First-principles data

1. SnSiO4 (space group No. 65): DFT (PBEsol) length of lattice vector a 6.276 angstrom, b lattice parameter 6.437 angstrom, unit-cell parameter c 2.956 angstrom, ρ 5.862 g/cm^3, average distance from each atom to its closest neighbor 1.839 angstrom, avg. distance from Sn to its 6 NNs 2.040 angstrom
2. TaMoS2Se2 (space group P-6m2), Cl substituting for S, 1 in 8: PBE+D3(BJ) length of lattice vector a 3.284 angstrom, unit-cell parameter c 12.41 angstrom, average distance from the dopant site to its 3 nearest neighbors 2.560 angstrom, ΔV/V (per-atom volumes) 0.487 %
3. cubic double perovskite Cs2InBiCl6: DFT (PBE) length of lattice vector a 11.48 angstrom, ρ 3.524 g/cm^3, average distance from each atom to its closest neighbor 3.028 angstrom, avg. distance from Cl to its 2 NNs 2.870 angstrom
4. Sc2InAlO6 (space group R3), Sn substituting for In, 1 in 4: DFT (PBE) length of lattice vector a 5.300 angstrom, unit-cell parameter c 14.21 angstrom, average distance from the dopant site to its 6 nearest neighbors 2.289 angstrom, ΔV/V (per-atom volumes) 0.877 %
5. ScGeBi3Te7 (space group No. 156): r2SCAN+rVV10 length of lattice vector a 4.304 angstrom, unit-cell parameter c 24.39 angstrom
6. ZrNbN2 (space group No. 187): DFT (PBE) length of lattice vector a 3.071 angstrom, unit-cell parameter c 5.568 angstrom
7. Ge2As2Te5 (space group No. 164): rev-vdW-DF2 length of lattice vector a 4.150 angstrom, unit-cell parameter c 16.65 angstrom; vs lab value: a = 4.084, c = 17.01 Å (trigonal)
8. AuMg, film, in (110) orientation,, ca. 9 Å thick: DFT (PBEsol) length of lattice vector a 3.256 angstrom, b lattice parameter 4.605 angstrom, average distance from each atom to its closest neighbor 2.784 angstrom, distance between the outermost atomic planes 6.997 angstrom
9. ilmenite TiFeO3 (space group No. 148), Mn_Ti defect, 12.5% Mn substitution: DFT (PBEsol) length of lattice vector a 5.005 angstrom, unit-cell parameter c 13.88 angstrom, average distance from the dopant site to its 6 nearest neighbors 1.939 angstrom, ΔV/V (per-atom volumes) -0.778 %
10. InS (space group C2/m): PBE+D3(BJ) length of lattice vector a 11.65 angstrom, b lattice parameter 3.962 angstrom, unit-cell parameter c 4.245 angstrom, ρ 5.332 g/cm^3, average distance from each atom to its closest neighbor 2.549 angstrom, angle between the a and c axes of the conventional cell 111.0 degrees; vs lab value: InS (Pnnm): density 5.18 g/cm³
11. diamond cubic Si: DFT (r2SCAN) length of lattice vector a 5.440 angstrom, ρ 2.318 g/cm^3, average distance from each atom to its closest neighbor 2.355 angstrom, avg. distance from Si to its 4 NNs 2.355 angstrom; vs lab value: a = 5.43 Å (face-centred cubic), density 2.3 g/cm³ (bulk)
12. Nowotny–Juza LiZnAs: DFT (PBE) length of lattice vector a 5.972 angstrom, ρ 4.592 g/cm^3, average distance from each atom to its closest neighbor 2.586 angstrom, avg. distance from As to its 8 NNs 2.586 angstrom; vs lab value: a = 5.924 Å (fluorite), density 4.58 g/cm³ (zincblende)
13. calcite-type ScBO3 (space group No. 167), Si_B defect, 1-in-8 replacement: DFT (PBEsol) length of lattice vector a 4.812 angstrom, unit-cell parameter c 15.07 angstrom, average distance from the dopant site to its 3 nearest neighbors 1.650 angstrom, ΔV/V (per-atom volumes) 0.995 %
14. In3PAs2 (space group No. 25): DFT (r2SCAN) length of lattice vector a 4.272 angstrom, b lattice parameter 12.82 angstrom, unit-cell parameter c 6.034 angstrom
15. W2Mo2S7Te (space group No. 1): rVV10 length of lattice vector a 3.258 angstrom, b lattice parameter 5.623 angstrom, unit-cell parameter c 13.25 angstrom
16. Ag5CuSn2 (space group No. 6), Au_Ag defect (site 3 of 5), 20% Au substitution: DFT (PBEsol) length of lattice vector a 5.038 angstrom, b lattice parameter 4.727 angstrom, unit-cell parameter c 5.889 angstrom, average distance from the dopant site to its 12 nearest neighbors 2.926 angstrom, ΔV/V (per-atom volumes) 0.222 %
17. Ru4GeSi3 (space group No. 146), Mn_Ru defect (next to 1 Ge, 6 Ru and 6 Si), 1-in-16 replacement: DFT (PBEsol) length of lattice vector a 6.638 angstrom, unit-cell parameter c 8.227 angstrom, average distance from the dopant site to its 13 nearest neighbors 2.662 angstrom, ΔV/V (per-atom volumes) -0.765 %
18. NbSnSe4 (space group P-3m1): r2SCAN+D3(BJ) length of lattice vector a 3.669 angstrom, unit-cell parameter c 12.37 angstrom
19. zinc blende GeC (space group No. 216): DFT (PBE) length of lattice vector a 4.616 angstrom
20. In2GaAl2P5 (space group No. 8): DFT (PBEsol) length of lattice vector a 13.19 angstrom, b lattice parameter 3.973 angstrom, unit-cell parameter c 9.729 angstrom
21. TiO2 (space group No. 181): DFT (PBEsol) length of lattice vector a 5.713 angstrom, unit-cell parameter c 6.275 angstrom
22. WSiC2 (space group No. 160): DFT (r2SCAN) length of lattice vector a 3.100 angstrom, unit-cell parameter c 16.78 angstrom
23. ZnTe (space group I-4m2), Cl substituting for Te, under +1.2% of biaxial strain in the (001) plane, 25% Cl: DFT (PBE) length of lattice vector a 4.423 angstrom, average distance from the dopant site to its 4 nearest neighbors 2.672 angstrom, ΔV/V (per-atom volumes) -0.091 %
24. NiSi2P3, film, in (010) orientation,, film thickness ~11 Å, plane indexed on the ordered lattice: DFT (PBEsol) length of lattice vector a 3.499 angstrom, b lattice parameter 5.283 angstrom, average distance from each atom to its closest neighbor 2.237 angstrom, distance between the outermost atomic planes 10.05 angstrom
25. LaYO3 (space group No. 164): DFT (LDA) length of lattice vector a 3.752 angstrom, unit-cell parameter c 11.67 angstrom, ρ 6.442 g/cm^3, average distance from each atom to its closest neighbor 2.313 angstrom, min. internuclear distance 2.219 angstrom
26. Nb4AsP3 (space group No. 5), Hf_Nb defect (site 2 of 3), 25% Hf substitution: DFT (PBE) length of lattice vector a 4.812 angstrom, b lattice parameter 11.72 angstrom, unit-cell parameter c 4.810 angstrom, average distance from the dopant site to its 6 nearest neighbors 2.623 angstrom, ΔV/V (per-atom volumes) 3.462 %
27. beta-HgS (space group No. 216): DFT (PBEsol) length of lattice vector a 5.889 angstrom; vs lab value: a = 5.85 Å (cF8)
28. MgSiO3 (space group No. 44), Ge_Si defect (site 1 of 2), 1-in-6 replacement: DFT (PBE) length of lattice vector a 2.852 angstrom, b lattice parameter 10.72 angstrom, unit-cell parameter c 5.917 angstrom, average distance from the dopant site to its 6 nearest neighbors 1.900 angstrom, ΔV/V (per-atom volumes) 2.325 %
29. Ti3VAl2C2 (space group P3m1), Hf substituting for Ti (site 3 of 3), 1 in 12: DFT (r2SCAN) length of lattice vector a 3.019 angstrom, unit-cell parameter c 13.64 angstrom, average distance from the dopant site to its 3 nearest neighbors 2.203 angstrom, ΔV/V (per-atom volumes) 1.304 %
30. GaAl2As3 (space group No. 12): DFT (PBEsol) length of lattice vector a 6.439 angstrom, b lattice parameter 11.27 angstrom, unit-cell parameter c 3.732 angstrom
31. černýite (Cu2CdSnS4): DFT (r2SCAN) length of lattice vector a 5.582 angstrom, unit-cell parameter c 10.88 angstrom; vs lab value: a = 5.59 Å
32. Nb2CAl (space group No. 166), Ga_Al defect, 25% Ga substitution: DFT (r2SCAN) length of lattice vector a 3.122 angstrom, unit-cell parameter c 20.96 angstrom, average distance from the dopant site to its 12 nearest neighbors 3.012 angstrom, ΔV/V (per-atom volumes) -0.336 %